Computed values

VF3 (R-3c, no. 167) was studied in r2SCAN+rVV10, where its mean atomic volume equals 11.9 Å³ per atom. Experiment gives it a volume of 12.95 Å³/atom (diffraction).

Mg2Pd5Tl (Pbam) was studied in r²SCAN, where its mean atomic volume equals 16.1 Å³ per atom.